First-principles data

SiP (silicon phosphide), atomically thin sheet, +2% biaxial strain in its plane by LAK -> conduction-band effective mass 0.29 mₑ
ZrSiC2 (R3m, No. 160), +1.2% biaxial strain in the (0001) plane by DFT-PBEsol -> lattice parameter a 3.323 Å, lattice constant c 16.76 Å, ρ 4.454 g/cc, nearest-neighbor distance averaged over all atoms 1.976 Å, smallest first-neighbour distance of carbon 1.893 Å, first-shell C bond distance (max.) 2.118 Å
B20 CoSi (P213), -1.5% biaxial strain in the (001) plane by GFN1-xTB (tight binding) (remark: without LO-TO splitting) -> maximum zone-center phonon frequency (no LO-TO splitting) 439 cm^-1; vs measured: unstrained CoSi (P213): highest zone-centre phonon 420 cm⁻¹ (single crystal, infrared reflectivity)
Mg2Zn5O7 (R3m), at 16 GPa by DFT-HSE06 -> theoretical band gap Eg 2.90 eV
CdCl2-type NiCl2 (R-3m), -4.5% biaxial strain in the (0001) plane, other dimensions held by B3LYP -> largest on-site spin moment 1.558 Bohr magnetons; vs measured: unstrained NiCl2 (R-3m): ordered moment 2.11 μB (for Ni)
WRh (P4/mmm) by DFT-PBE -> bulk modulus 295 GPa
ZnGeN2 (zinc germanium nitride) (P-6m2, No. 187), at 0.5 GPa by r²SCAN+rVV10 -> near-Fermi-level density of states (DOS, window half-width ≈ 0.2 eV) 0.363 states/eV per atom
zinc-blende indium(III) antimonide (F-43m, No. 216) by DFT-r2SCAN -> ρ 5.571 g/cc, nearest-neighbor distance averaged over all atoms 2.840 Å, lattice parameter a 6.558 Å, d_min(In–any atom) 2.840 Å; vs measured: density 5.78 g/cm³ (cubic), a = 6.48 Å (300 K)
TaSi7C8 (R3m, No. 160) by DFT-PBE -> near-Fermi-level density of states (DOS, window half-width ≈ 0.4 eV) 0.169 states/eV per atom
BaPbTi2O6 (I4mm), +1% biaxial strain in the (110) plane by DFT-PBE -> atomic volume 14.2 Å3/atom
PtIr3Si4 (P4mm, No. 99) by DFT-PBE -> near-Fermi-level density of states (DOS, window half-width ≈ 0.2 eV) 0.547 states/eV per atom
Y2Si2O7 (yttrium pyrosilicate) (P2_1/m, No. 11) by mBJ -> theoretical min. direct gap 7.292 eV